Simulation summary

| formula | space group | system | experiment | theory | remark | result |
|---|---|---|---|---|---|---|
| rhombohedral Ba2LaTaO6 | R-3, #148 | Sb substituting for Ta (Sb_Ta), 1 out of 4 | - | HSE | - | calculated widest gap near the Fermi level 5.247 eV; calculated gap between filled and empty levels 5.247 eV |
| monoclinic Mg2C3 | C2/m, #12 | P substituting for C (P_C) (5-fold site), 1 out of 24 | - | DFT-LDA | - | calculated widest gap near the Fermi level 0.841 eV; calculated gap between filled and empty levels 0.000 eV |
| delafossite CuInO2 | R-3m | P substituting for In, 1 in 7 | - | GGA-PBEsol | - | calculated widest gap near the Fermi level 0.859 eV; calculated gap between filled and empty levels 0.859 eV |
| trigonal Zn6S3Se2Te | P3m1, #156 | neutral S vacancy defect (Vac_S) (site 3 of 3), 36 atoms/cell | - | B1WC | - | calculated widest gap near the Fermi level 1.181 eV; calculated gap between filled and empty levels 1.181 eV |
| SrBPO5 | P3121 | - | - | GGA-PBEsol | - | calculated widest gap near the Fermi level 5.405 eV; calculated gap between filled and empty levels 5.405 eV |
| trigonal NaCaLaF6 | P3, #143 | - | - | HSE | - | calculated widest gap near the Fermi level 9.554 eV; calculated gap between filled and empty levels 9.554 eV |
| Mg3Zn3S5Se | Cm | neutral S vacancy (site 2 of 3), 36-atom cell | - | HSE | - | calculated widest gap near the Fermi level 2.961 eV; calculated gap between filled and empty levels 2.961 eV |
| zircon-type ScVO4 | I41/amd, #141 | - | optical gap = 3.49 eV (77 K, lowest band of the luminescence excitation spectrum) | DFT-LDA | - | calculated widest gap near the Fermi level 2.574 eV; calculated gap between filled and empty levels 2.574 eV |
| benitoite-type BaSi4O9 | - | Sb substituting for Si (Sb_Si) (6-fold site), 1 out of 8 | - | HSE | - | calculated widest gap near the Fermi level 3.054 eV; calculated gap between filled and empty levels 1.231 eV; net spin moment of the cell 1 μB; largest spin moment on one atom 0.410 μB |
| Sc4CdZnO8 | F-43m | - | - | HSE | - | calculated widest gap near the Fermi level 4.802 eV; calculated gap between filled and empty levels 4.802 eV |
| ilmenite NiTiO3 | R-3 | - | ordered moment = 2.2 μB (trigonal, for Ni, 4.2 K) | sX-LDA | not the ground state | calculated widest gap near the Fermi level 4.652 eV; calculated gap between filled and empty levels 4.652 eV; largest spin moment on one atom 1.796 μB |
| orthorhombic Ca3ZnO4 | Pmn21, #31 | neutral Zn-on-Ca antisite (Zn_Ca) (site 1 of 2), 32 atoms/cell | - | DD-r2SCANH | - | calculated widest gap near the Fermi level 5.074 eV; calculated gap between filled and empty levels 5.074 eV |
| tetragonal HfSiO4 | I41/amd, #141 | - | HfSiO4 (amorphous): band gap = 6.0 eV | HSE | - | calculated widest gap near the Fermi level 7.226 eV; calculated gap between filled and empty levels 7.226 eV |
| tetragonal ordered Hg0.2Zn0.8S | I-4, #82 | - | - | GW (G0W0 from HSE06) | - | calculated widest gap near the Fermi level 2.922 eV; calculated gap between filled and empty levels 2.922 eV |
| orthorhombic ordered CdSe0.5Te0.5 | Pmm2, #25 | neutral Cd vacancy defect (Vac_Cd) (site 1 of 6), 24 atoms/cell | - | DD-PBE0 | doubtful: the moment doesn't fit the electron count, so bands are partly filled on this k-mesh | calculated widest gap near the Fermi level 0.905 eV; calculated gap between filled and empty levels 0.000 eV; net spin moment of the cell 0.501 μB; largest spin moment on one atom 0.092 μB |
| trigonal ScGa2Al3N6 | P3m1, #156 | neutral N vacancy defect (Vac_N) (site 6 of 6), 36 atoms/cell | - | r²SCAN | - | calculated widest gap near the Fermi level 2.818 eV; calculated gap between filled and empty levels 0.000 eV |
| Cu2O | Pn-3m | Pt substituting for Cu, 1 in 16 | undoped Cu2O (cuprite, Pn-3m): band gap = 2.17 eV | vdW-DF-cx | - | calculated widest gap near the Fermi level 0.383 eV; calculated gap between filled and empty levels 0.000 eV |
| tetragonal LiAg2SbSe4 | I-4, #82 | Zn substituting for Ag (Zn_Ag) (site 2 of 2), 1 out of 8 | - | vdW-DF-C09 | - | calculated widest gap near the Fermi level 0.700 eV; calculated gap between filled and empty levels 0.000 eV |
| Y3O4Br | Cmcm | I substituting for Br, 1 in 4 | - | RS-DDH | - | calculated widest gap near the Fermi level 6.508 eV; calculated gap between filled and empty levels 6.508 eV |
| double perovskite Ca3TeO6 | - | Cd substituting for Ca (Cd_Ca) (6-fold site), 1 out of 12 | - | HISS | - | calculated widest gap near the Fermi level 6.149 eV; calculated gap between filled and empty levels 6.149 eV |
| CaPdBN | P4/nmm | - | - | HSE | - | calculated widest gap near the Fermi level 0.561 eV; calculated gap between filled and empty levels 0.561 eV |
| orthorhombic ordered Mg0.5Zn0.5Se | Pmn21, #31 | Al substituting for Zn (Al_Zn), doped with 12.5% aluminum | - | r²SCAN | - | calculated widest gap near the Fermi level 2.426 eV; calculated gap between filled and empty levels 0.000 eV |
| AlAsSe3 | C2/m | - | - | rVV10 | - | calculated widest gap near the Fermi level 0.601 eV; calculated gap between filled and empty levels 0.601 eV |
| hexagonal Y3CuSiS7 | P63, #173 | Sb substituting for S (Sb_S) (site 2 of 3), 1 out of 14 | - | r²SCAN | - | calculated widest gap near the Fermi level 1.193 eV; calculated gap between filled and empty levels 0.221 eV |